Computed values

According to r2SCAN meta-GGA, Sb substituting for Sn (next to 3 Se and 3 Te) in PbSn2Se2Te [P3m1] (1 in 8) has a lattice parameter a of 4.389 Å and an atomic volume change ΔΩ/Ω$_{0}$ of -0.025 %.
According to r2SCAN+SOC, niobium palladium germanide (NbPdGe) [Pnma] has a density of states within about 0.4 eV of the Fermi energy of 0.543 states/eV per atom.
At the HSE06 hybrid DFT level, cesium gold selenide (CsAuSe$_{3}$) [C2/c] shows a lattice parameter a of 6.683 Å, a lattice parameter b of 14.01 Å, a unit-cell parameter c of 7.893 Å, a mass density of 5.385 g/cm3, a mean distance to the closest neighbouring atom of 2.637 Å and a β angle of the conventional unit cell of 108.9 degrees. Measurements on it find a = 6.483, b = 13.789, c = 7.651 Å (single crystal, single-crystal X-ray diffraction, on the paper's own axes).
At the SevenNet-0 (machine-learned potential) level, Bi$_\text{Te}$ in potassium mercury telluride (K$_{2}$HgTe$_{2}$) [Ibam] (1 in 12) shows a substitution energy of 1.3 eV.
At the GGA-PBEsol level, a film, in (101) orientation, of NiCuIn$_{4}$ intermetallic (about 7 Å thick ({111} on the underlying cubic axes), with Au for the outermost In) shows a density of states within about 0.2 eV of the Fermi energy of 0.426 states/eV per atom.
According to r2SCAN+SOC, Li$_\text{Mg}$ in MgZn$_{2}$S$_{2}$Te [Imm2] (1 in 5) (remark: doubtful: it includes the strain energy of another functional's geometry) has a substitution energy of 0.6 eV.
According to GGA-PBEsol, the (100) surface of Na3GaI4 [I4/mmm] (6.4 Å film) has an ionization potential (IP) of 4.9 eV.
At the PET-MAD-S 1.6 (machine-learned potential) level, YSc$_{3}$Pt$_{4}$Ag$_{4}$ intermetallic [Cm] shows a VRH shear modulus G of 31.13 GPa, a Young's modulus (Voigt–Reuss–Hill average) of 85.29 GPa, a highest phonon frequency at q = 0 for the cell used in the calculation of 222.8 1/cm, a Poisson's ratio (Hill) of 0.370, a polycrystalline P-wave velocity of 3.747 km s⁻¹ and a transverse sound velocity v$_{t}$ of the polycrystalline aggregate of 1.703 km s⁻¹.